Calculated properties

Crystal, Space group, Case, Method, Remark, Cell volume per atom [Å3/atom], experiment
BaPt2Au4, I4/mmm, -, vdW-DF-cx, -, 19, -
Ni3AgN, Pm-3m, +3% biaxial strain in the (001) plane, PET-OMat-S (machine-learned potential), -, 12, -
Ba3TaN3, Cmcm, -, MACE-MPA-0 (machine-learned potential), -, 24, -
GaAl2P2Sb, I-4m2, +1% biaxial strain in the (001) plane, MS2, -, 23, -
TiPtSi, F-43m, -, mBEEF, -, 17, -
CaF2, P42/mnm, -, r2SCAN, -, 16, "CaF2 (Fm-3m): volume = 13.50 Å³/atom (100 K, diffraction)"
Eu2PdPtGe6, Amm2, -, HSE06, -, 20, -
Ba4As2HBr, R-3m, -1.5% (0001) biaxial strain, SevenNet-0 (machine-learned potential), doubtful: it relaxed to a cell whose proportions differ from the given one's by over 8%, 35, -
TaW3Rh2, Cmmm, -, PET-OMat-S (machine-learned potential), -, 16, -
Sr2RuH6, Fm-3m, -, LDA, -, 11, volume = 12.19 Å³/atom (diffraction)
MgO2, Pa-3, -3% uniaxial strain along [001], r2SCAN, -, 9, -
SiSSe, Cmmm, at 4 GPa, optPBE-vdW, -, 22, -
CaAlSi, P4/nmm, -, r2SCAN, -, 21, -
ordered Hf0.5Zr0.5RhAs, P-4m2, -, HSE06, -, 18, -
ordered Ca2N2Se0.5S0.5, C2, -, HISS, -, 19, -
Pt2Ag3Au3, Fmmm, -, r2SCAN, -, 17, -